Calculated properties

[r2SCAN] Ca2LaYCu2Se6 (space group Pm) (remark: doubtful): direction-averaged hole mass mh (harmonic mean) = 0.929 mₑ
[r2SCAN] AgLiZnGeTe₄ (space group No. 82): direction-averaged hole mass mh (harmonic mean) = 0.248 mₑ
[MS-PBEl] Cd₃Zn₃Se₅Te (space group No. 156), biaxial ε∥ = -0.8%, (0001) plane: direction-averaged hole mass mh (harmonic mean) = 0.279 mₑ, E_strain = 0.888 meV/atom, average in-plane stress (tensile positive) = -0.691 GPa
[r2SCAN] Mg₄Sn₃GeAs₈ (space group No. 1), uniaxial strain ∥ [001]: +1%: direction-averaged hole mass mh (harmonic mean) = 0.243 mₑ, E_strain = 0.530 meV/atom, uniaxial stress (+ tensile, − compressive) = 0.653 GPa
[r2SCAN] Al₄As₃Sb (space group No. 160), uniaxial strain ∥ [0001]: +2%: direction-averaged hole mass mh (harmonic mean) = 0.272 mₑ, E_strain = 3.869 meV/atom, uniaxial stress (+ tensile, − compressive) = 2.539 GPa
[r2SCAN+D3(BJ)] WMo2Se6 (space group P-6m2), +3% biaxial strain in the (0001) plane, other dimensions held: direction-averaged hole mass mh (harmonic mean) = 0.885 mₑ, E_strain = 24.96 meV/atom, average in-plane stress (tensile positive) = 6.099 GPa
[HSE06+D3(BJ)] C₆H₁₆O₄P₂ (space group No. 2) (remark: doubtful): direction-averaged hole mass mh (harmonic mean) = 1.558 mₑ
[rVV10] C₁₇H₂₂O₅S (space group No. 1), under 1.5 GPa (remark: doubtful): direction-averaged hole mass mh (harmonic mean) = 4.826 mₑ
[PBEsol+D3(BJ)] Ga₃Se₂S (space group No. 156), biaxial ε∥ = -0.75%, (0001) plane: direction-averaged hole mass mh (harmonic mean) = 0.250 mₑ, E_strain = 1.147 meV/atom, average in-plane stress (tensile positive) = -0.981 GPa
[r2SCAN+D4] CH₂ClI (space group No. 33), under 2 GPa: direction-averaged hole mass mh (harmonic mean) = 1.674 mₑ
[PBEsol] Ca₂CO₄ (space group No. 62), with the lattice vectors of Ca₂SiO₄: direction-averaged hole mass mh (harmonic mean) = 2.289 mₑ
[r2SCAN+rVV10] C₁₀H₁₀F₆ClN₂P (space group No. 12), +4.5% [100]/[010] shear strain (remark: doubtful): direction-averaged hole mass mh (harmonic mean) = 6.899 mₑ
[TASK] Pb2SnS2Te (space group P3m1) (remark: doubtful): direction-averaged hole mass mh (harmonic mean) = 0.148 mₑ
[r2SCAN+rVV10] Al₂SeS (space group No. 160): direction-averaged hole mass mh (harmonic mean) = 0.584 mₑ
[PBEsol] Li₂BeSiTe₄ (space group No. 1): direction-averaged hole mass mh (harmonic mean) = 0.601 mₑ, ΔE relative to the I4̄ configuration = 117.2 meV/atom
[rSCAN] Ca₂Ga₂O₅ (space group No. 46) (remark: doubtful): direction-averaged hole mass mh (harmonic mean) = 1.037 mₑ
[r2SCAN] post-aragonite CaCO₃, under 4 GPa (remark: doubtful): direction-averaged hole mass mh (harmonic mean) = 1.382 mₑ
[HSE06+D3(BJ)] C2N2O6S2 (space group C2/c), at 6 GPa (remark: doubtful): direction-averaged hole mass mh (harmonic mean) = 4.957 mₑ
[r2SCAN] Ag3GeF7 (space group R3m) (remark: doubtful): direction-averaged hole mass mh (harmonic mean) = 3.552 mₑ
[PBEsol+D3] SrLa₂SnO₆ (space group No. 148): direction-averaged hole mass mh (harmonic mean) = 1.203 mₑ
[r2SCAN+D3(BJ)] MgSn₂O₃ (space group No. 12): direction-averaged hole mass mh (harmonic mean) = 1.106 mₑ
[r2SCAN+rVV10] Pb2Sc2O5 (space group P4/mmm): direction-averaged hole mass mh (harmonic mean) = 0.622 mₑ
[SCAN+rVV10] Ag₄AlGaB₂S₈ (space group No. 5): direction-averaged hole mass mh (harmonic mean) = 0.907 mₑ
[GFN1-xTB (tight binding)] WS2 (space group P-6m2), at 3 GPa (remark: doubtful: it relaxed to a cell whose proportions differ from the given one's by over 8%): direction-averaged hole mass mh (harmonic mean) = 0.866 mₑ [experimental value: WS2 (single layer, P63/mmc): hole mass 0.39 m_e (monolayer, film, 300 K, parabolic fit of ARPES bands)]
[rVV10] XeF₂ (space group No. 139), uniaxial strain ∥ [001]: -0.75%: direction-averaged hole mass mh (harmonic mean) = 1.396 mₑ, E_strain = 0.181 meV/atom, uniaxial stress (+ tensile, − compressive) = -0.378 GPa
[rVV10] C₈H₁₂N₄ (space group No. 2), uniaxial strain ∥ [001]: -2.4% (remark: doubtful): direction-averaged hole mass mh (harmonic mean) = 7.298 mₑ
[mBJ] BiTeF (space group No. 156): direction-averaged hole mass mh (harmonic mean) = 0.537 mₑ, median optical excitation energy = 3.977 eV
[rVV10] C12H10Cl2HgN2O4 (space group P-1) (remark: doubtful): direction-averaged hole mass mh (harmonic mean) = 2.325 mₑ
[PBEsol] Al₃In₂N₅ (space group No. 71), with the lattice vectors of Sc₃In₂N₅: direction-averaged hole mass mh (harmonic mean) = 0.615 mₑ
[AM05] Al₂S₃ (space group No. 44): direction-averaged hole mass mh (harmonic mean) = 1.092 mₑ
[r2SCAN+D4] C22H24S2 (space group P-1), at 0.5 GPa (remark: doubtful): direction-averaged hole mass mh (harmonic mean) = 2.860 mₑ
[r2SCAN+D3(BJ)] GeI₃F (space group No. 62), under 4.5 GPa: direction-averaged hole mass mh (harmonic mean) = 0.741 mₑ